NaLiNb2O6 (R3), +1.6% biaxial strain in the (11-20) plane, other dimensions held; DFT-PBE; electron effective mass: 1.24 m_e
orthorhombic FeCo₂NiB₄ (Amm2), +1.2% strain applied along the [001] axis; DFT-PBEsol; N(E) within ~0.2 eV of EF: 0.384 states/eV per atom; spin polarisation of the electronic states near the Fermi level: 6.09 %; largest atomic spin magnetic moment: 0.462 Bohr magnetons; total energy per atom referenced to zero strain: 1.437 meV per atom; uniaxial normal stress (compression negative): 4.931 GPa
WSSe (R3m), on the lattice of ReSSe; r²SCAN+D3(BJ); average distance from each atom to its closest neighbor: 2.443 Å; mean W-site bond distance (CN = 6): 2.462 Å
magnetite (ferrosoferric oxide), under biaxial strain of -2.4% in the (001) plane; DFT-PBE (remark: not the ground state); atomic volume: 11 Å³/atom [measured: unstrained Fe3O4 (Fd-3m): volume 10.57 Å³/atom (diffraction)]
cubic Ti₃Sb (Pm-3n), -2% strain applied along the [110] axis; DFT-PBE; computed band-gap energy: 0.0 eV [measured: unstrained Ti3Sb (Pm-3n): band gap 0 eV (a metal, no gap)]
TiSiO4 (P2), +1% biaxial strain in the (010) plane; rigid-ion Morse (force field); atomic volume: 16 Å³/atom
monoclinic TaVO₅ (Pm); DFT-PBE; atomic volume: 13 Å³/atom [measured: TaVO5 (Pnma): volume 16.19 Å³/atom (diffraction)]
rhombohedral Ga₄AlAs₅ (R3m); optB88-vdW; formation energy per atom: -0.4 eV atom⁻¹
rhombohedral zinc germanium nitride (ZnGeN₂) (R3m); DFT-PBEsol; atomic volume: 12 Å³/atom [measured: ZnGeN2 (Pna21): volume 11.40 Å³/atom (diffraction)]
orthorhombic Ba₂SnTiO₆ (Amm2), under biaxial strain of -1% in the (001) plane; PET-MAD-S 1.6 (machine-learned potential); atomic volume: 13 Å³/atom
monoclinic Cu₄In₃GaO₈ (P2/m); DFT (LDA) (remark: doubtful: the gap is so narrow that the bands may be inverted); orientationally averaged effective hole mass (harmonic average): 1.401 m_e
orthorhombic FeGa₂O₄ (Imma); DFT-r2SCAN; largest atomic spin magnetic moment: 3.630 Bohr magnetons